monoclinic VPrOSe2 (C2/m) (under biaxial strain of -1.5% in the (001) plane, other dimensions fixed) was studied in HSE06, where its largest on-site spin moment equals 1.913 Bohr magnetons.
Within v2-sregTM, tetragonal CrLi2RbO4 (I-42m) (AFM, alternating (001) planes) is found to have a largest on-site spin moment of 0.886 Bohr magnetons.
Within HSE06, cubic WFeSr2O6 (Fm-3m) (AFM, alternating (001) planes) is found to have a largest on-site spin moment of 3.968 Bohr magnetons. Experimentally, WFeSr2O6 (P21/c) has an ordered moment of 3.86 μB (for Fe, 10 K, neutron powder diffraction).
Within LDA, tetragonal NiYO2 (P4/mmm) (lattice fixed to that of LaNiO2) (remark: doubtful) is found to have a largest on-site spin moment of 0.000 Bohr magnetons.
Within r2SCAN, Cu4Ni2SiGeO10 (Cm) (+0.75% uniaxial strain along [001]) is found to have a largest on-site spin moment of 1.696 Bohr magnetons, an E_strained − E_unstrained of 0.416 meV per atom and a uniaxial stress (+ tensile, − compressive) of 1.559 GPa.
monoclinic VBaAs2O8 (C2/m) was studied in MVS, where its largest on-site spin moment equals 1.017 Bohr magnetons.
Within r2SCAN, VIn2AlO6 (R3) is found to have a largest on-site spin moment of 1.844 Bohr magnetons.
Within r2SCAN0, rhombohedral CuLaF6 (R-3m) is found to have a largest on-site spin moment of 1.280 Bohr magnetons.
C8H28F6N2O4V2 (P-1) was studied in r2SCAN+D3(BJ)+SOC, where its largest on-site spin moment equals 1.032 Bohr magnetons and its largest absolute orbital contribution to an atom's magnetic moment equals 0.012 Bohr magnetons.
monoclinic PuNaKCl6 (Cm) (under biaxial strain of +3% in the (001) plane, other dimensions fixed) was studied in PBEsol, where its largest on-site spin moment equals 4.281 Bohr magnetons, its E_strained − E_unstrained equals 1.298 meV per atom and its ⟨σ∥⟩ (tension positive) equals 0.378 GPa.
β-O (R-3m) (under 0.5 GPa) was studied in HSE06+D3, where its largest on-site spin moment equals 0.831 Bohr magnetons.
MnWO4 (P2/c) was studied in HSEsol, where its largest on-site spin moment equals 4.547 Bohr magnetons. When it is measured, the ordered moment is 4.42 μB (for Mn).